DFT results

## orthorhombic VFe in Cmmm, #65
PBE+rVV10L results
density of states within about 0.4 eV of the Fermi level: 0.927 states/eV per atom
largest spin moment on one atom: 1.527 μB
experiment: VFe (CsCl type, ordered, Pm-3m): ordered moment 1.14 μB (for Fe, approximate, derived from sublattice moments of 80% ordered sample)

## Hf4Ni7Ge6 in Im-3m
DFT-PBEsol results
density of states within about 0.4 eV of the Fermi level: 0.742 states/eV per atom

## TiC in Immm, on the lattice of TiB
DFT-PBE results
density of states within about 0.4 eV of the Fermi level: 0.170 states/eV per atom

## HfTaSi2 in Pmm2, at 2.5 GPa
optB88-vdW results
density of states within about 0.4 eV of the Fermi level: 0.457 states/eV per atom

## NbWMo2Se8 in Pmm2, +1.5% biaxial strain in the (010) plane
GFN1-xTB (tight binding) results
density of states within about 0.4 eV of the Fermi level: 0.321 states/eV per atom
energy relative to the unstrained cell: 4.273 meV/atom
mean in-plane stress, positive in tension: 2.225 GPa

## tetragonal La4Fe3O10 in I4/mmm, #139
DFT-PBEsol results
density of states within about 0.4 eV of the Fermi level: 0.459 states/eV per atom
spin polarisation near the Fermi level: -59.99 %

## orthorhombic CoNi3Si8 in Pmmm, #47
vdW-DF2 results
density of states within about 0.4 eV of the Fermi level: 0.213 states/eV per atom

## monoclinic TiV3Co4Si4 in Pm, #6
DFT-PBE results
density of states within about 0.4 eV of the Fermi level: 0.750 states/eV per atom

## tetragonal Fe in I4/mmm, #139, ε_biax = -3.6% in the (110) plane
AM05 results
density of states within about 0.4 eV of the Fermi level: 1.475 states/eV per atom
highest zone-centre vibration of the computed cell: 271.1 cm⁻¹
largest spin moment on one atom: 0.609 μB
energy relative to the unstrained cell: 33.88 meV/atom
mean in-plane stress, positive in tension: -15.54 GPa
experiment: unstrained Fe (γ (fcc)): ordered moment 0.7 μB (for Fe, precipitates in fcc copper, 1.5-4.6 K, neutron diffraction)

## Co4NiSi10 in R-3m, +1% biaxial strain in the (0001) plane
DFT-PBEsol results
density of states within about 0.4 eV of the Fermi level: 0.286 states/eV per atom
energy relative to the unstrained cell: 2.733 meV/atom
mean in-plane stress, positive in tension: 3.513 GPa

## orthorhombic In3Na5O4 in Pmm2, #25, uniaxial strain ∥ [010]: +1%
DFT-PBE results
remark: doubtful
density of states within about 0.4 eV of the Fermi level: 0.129 states/eV per atom

## W3Mo5N8 in P3m1, +3% biaxial strain in the (0001) plane
revTPSS results
remark: doubtful: the average over energy may be far from the value at the Fermi level itself, and can even change the other way
density of states within about 0.4 eV of the Fermi level: 0.383 states/eV per atom

## Nb4RuAlC2 in P-3m1, +6.75% shear strain between [0001] and [11-20]
DFT-r2SCAN results
density of states within about 0.4 eV of the Fermi level: 0.432 states/eV per atom
energy relative to the unstrained cell: 13.63 meV/atom
shear stress: 3.939 GPa

## trigonal TaSi7C4Ge4 in P3m1, #156
DFT (LDA) results
density of states within about 0.4 eV of the Fermi level: 0.285 states/eV per atom

## monoclinic In3Cu5O4 in Cm, #8
DFT-r2SCAN results
remark: doubtful
density of states within about 0.4 eV of the Fermi level: 0.186 states/eV per atom

## HfTi2Ta3N6 in Pmm2
DFT-r2SCAN results
density of states within about 0.4 eV of the Fermi level: 0.385 states/eV per atom

## Zr4Nb2CN5 in P-3m1
DFT-PBEsol results
density of states within about 0.4 eV of the Fermi level: 0.276 states/eV per atom

## monoclinic Ti7NiSi8 in Cm, #8, ε_biax = +1.6% in the (100) plane
SCAN results
density of states within about 0.4 eV of the Fermi level: 0.462 states/eV per atom

## rhombohedral YFe3 in R-3m, #166, uniaxial strain ∥ [0001]: -0.75%
DFT-PBEsol results
density of states within about 0.4 eV of the Fermi level: 1.037 states/eV per atom
spin polarisation near the Fermi level: -11.31 %
largest spin moment on one atom: 1.939 μB
energy relative to the unstrained cell: 0.439 meV/atom
uniaxial stress, positive in tension: -1.509 GPa
experiment: unstrained YFe3 (R-3m): ordered moment 1.77 μB (polycrystal, for Fe, 2 K, mean over Fe sites)

## WMo3N4 in P2/m
AM05 results
remark: doubtful: the cells may differ in a second way, such as a distortion that only some of them made, so their differences needn't come from the stated change
density of states within about 0.4 eV of the Fermi level: 0.454 states/eV per atom
energy relative to the P63mc order: 6.910 meV/atom

## orthorhombic Ni3B in Pnma, #62, [010] axis strained by +2.4%, remaining dimensions unchanged
DFT (LDA) results
density of states within about 0.4 eV of the Fermi level: 0.905 states/eV per atom

## tetragonal Cr2Ni3Zn in P4/mmm, #123
DFT-PBEsol results
remark: doubtful
density of states within about 0.4 eV of the Fermi level: 1.000 states/eV per atom
largest spin moment on one atom: 0.275 μB

## Ta3AlC2 MAX phase, ε_biax = +2.4% in the (10-10) plane
DFT-PBE results
density of states within about 0.4 eV of the Fermi level: 0.221 states/eV per atom
energy relative to the unstrained cell: 21.07 meV/atom
mean in-plane stress, positive in tension: 10.27 GPa

## trigonal SnPt3SSe7 in P3m1, #156, ε_biax = +1.6% in the (0001) plane
DFT-PBE results
density of states within about 0.4 eV of the Fermi level: 0.222 states/eV per atom